Formula & Symmetry & Case & Method & Remark & Result & expt. \\
\hline
CdIrRhTi & F$\bar{4}$3m & - & PBEsol+DMFT & - & largest paramagnetic-state d-shell local moment at long times 0.031 μ_B; maximum equal-time d-shell moment 1.544 μ_B; quasiparticle mass enhancement 1.102 & - \\
Cu$_{3}$Ge$_{4}$O$_{12}$Sr & Im$\bar{3}$ & - & r2SCAN & - & Debye temperature derived from elastic moduli 709.6 K & - \\
Ba5Ga5Sn & P-6m2 & +2.4% biaxial strain in the (0001) plane & r2SCAN & - & mean atomic volume 31.8 Å3/atom & - \\
manganese monoselenide & P$\bar{3}$m1 & ε$_{biax}$ = -1% in the (0001) plane & r2SCAN & - & highest spin moment of any atom 4.160 μ_B & - \\
CuSnCl3 & Pm & - & PBEsol & - & electron effective mass 0.60 m_0 & - \\
HgZn3STe3 & R3m & - & Stillinger-Weber (force field) & - & Hill shear modulus 22.13 GPa; VRH Young's modulus 59.48 GPa; C11 96.07 GPa; C12 51.06 GPa; C13 44.95 GPa; C33 97.47 GPa & - \\
InSiO3 & P-31m & -1% uniaxial strain along [1-100] & HSE06 & - & lattice parameter along the a axis 5.167 angstrom; cell length c 5.781 angstrom; mass density 4.712 g/cm3; ⟨d$_{NN}$⟩ 1.758 angstrom; d$_{min}$(In–first shell) 2.155 angstrom; longest In bond length in the first coordination shell 2.171 angstrom & - \\
AtI$_{7}$Pb$_{4}$ & Cm & - & rVV10 & - & hole effective mass (harmonic mean over directions) 0.583 m_0 & - \\
As$_{2}$Br$_{2}$SeTe & Pm & - & rev-vdW-DF2 & - & mean atomic volume 27.9 Å3/atom & - \\
FeMnCo2Pd8 & P-31m & - & MACE-MPA-0 (machine-learned potential) & - & ΔE$_{f}$ -0.03 eV per atom & - \\
Br$_{5}$Li$_{2}$Ni & Cm & ε$_{biax}$ = -0.8% in the (010) plane & HSE12 & - & net magnetic moment μ 0.00 μB per atom & - \\
C$_{5}$Si$_{3}$TiV & P3m1 & lattice fixed to that of TiSi$_{3}$TaC$_{5}$ & LAK & - & density of electronic states g(E) within roughly 0.2 eV on either side of the Fermi level 0.204 states/eV per atom; spin polarization around the Fermi energy -42.04 %; highest spin moment of any atom 0.487 μ_B & - \\
ZrO2 & R-3m & - & rev-vdW-DF2 & - & mean atomic volume 12.8 Å3/atom & ZrO2 (P21/c): volume 11.72 Å³/atom (diffraction) \\
W5Ta & P4/mmm & - & PET-MAD-S 1.6 (machine-learned potential) & - & mean atomic volume 16.2 Å3/atom & - \\
rock-salt strontium monoxide & Fm$\bar{3}$m & - & AM05 & - & Hill shear modulus 57.72 GPa; VRH Young's modulus 142.5 GPa; C11 172.7 GPa; C44 54.79 GPa; polycrystalline transverse sound velocity 3.379 km s⁻¹ & shear modulus 60.7 GPa (240 K, Hill average of single-crystal elastic constants), Young's modulus 143 GPa (cubic, 293 K, polycrystal average from single-crystal data), C11 170 GPa (298 K), C44 56 GPa (single crystal, single-crystal ultrasonics), transverse speed of sound 3.435 km/s (rock salt, single crystal, 298 K, Hill average from single-crystal constants, ultrasonic pulse) \\
monoclinic aluminum orthoniobate & - & -0.75% strain applied along the [010] axis & evGW0@PBEsol & - & computed E$_{g}$^dir 6.508 eV & - \\
GaGe$_{4}$In$_{3}$O$_{14}$ & R$\bar{3}$m & - & PBEsol & - & ΔE$_{f}$ -1.73 eV per atom & - \\
Co4NiAl5 & P4/mmm & - & PBEsol & - & bulk modulus K 189 GPa & - \\
As$_{2}$Ga$_{3}$InNP & Pmm2 & - & PBEsol & - & computed E$_{gap}$ 0.00 eV & - \\
CdZrN2 & P3m1 & on the lattice of ZnZrN2 & WC & - & computed E$_{g}$^dir 1.963 eV & - \\
hexagonal close-packed argon & - & - & r2SCAN+rVV10 & - & computed E$_{gap}$ 9.56 eV & Ar (Fm-3m): band gap 14.16 eV (limit of the j=3/2 exciton series) \\
CdMn$_{8}$Ta$_{3}$ & P3m1 & - & PBEsol+DMFT & - & largest paramagnetic-state d-shell local moment at long times 0.721 μ_B; maximum equal-time d-shell moment 2.112 μ_B; quasiparticle mass enhancement 1.576 & - \\
Al$_{2}$CoIr$_{2}$ & I4/mmm & - & PBEsol+DMFT & - & largest paramagnetic-state d-shell local moment at long times 1.808 μ_B; maximum equal-time d-shell moment 1.963 μ_B & - \\
molybdic anhydride-II & P2$_{1}$/m & - & LDA & - & mean atomic volume 11.8 Å3/atom & MoO3 (Pnma): volume 12.69 Å³/atom (diffraction) \\
BaSrAg2O8 & P1 & on the lattice of BaSrCu2O8 & r2SCAN & doubtful & hole effective mass (harmonic mean over directions) 3.082 m_0 & - \\
Al$_{6}$AsN$_{2}$P$_{3}$ & P3m1 & at p = 4 GPa & MACE-MPA-0+D3(BJ) (machine-learned potential) & - & mean atomic volume 16.4 Å3/atom & - \\
Nb$_{4}$P$_{5}$Ta & R$\bar{3}$m & at p = 6 GPa & r2SCAN+rVV10 & - & computed E$_{gap}$ 0.00 eV & - \\
Pb4ZnSe5 & R-3m & - & HSE06 & - & computed E$_{g}$^dir 0.654 eV & - \\
HgN$_{2}$ & C2/m & at p = 0.5 GPa & PBEsol & doubtful: the gap is so narrow that the bands may be inverted & hole effective mass (harmonic mean over directions) 0.379 m_0 & - \\
Ge$_{2}$PbSeTe$_{2}$ & Immm & - & TPSSh & - & computed E$_{gap}$ 0.81 eV & - \\
MoS$_{8}$Ta$_{2}$W & Pmm2 & - & r2SCAN+rVV10 & doubtful: it includes the strain energy of another functional's geometry & ΔE$_{f}$ -1.13 eV per atom & - \\
Ga$_{2}$O$_{2}$Sn$_{5}$Zr & Amm2 & - & HSE06 & - & ΔE$_{f}$ -0.40 eV per atom & - \\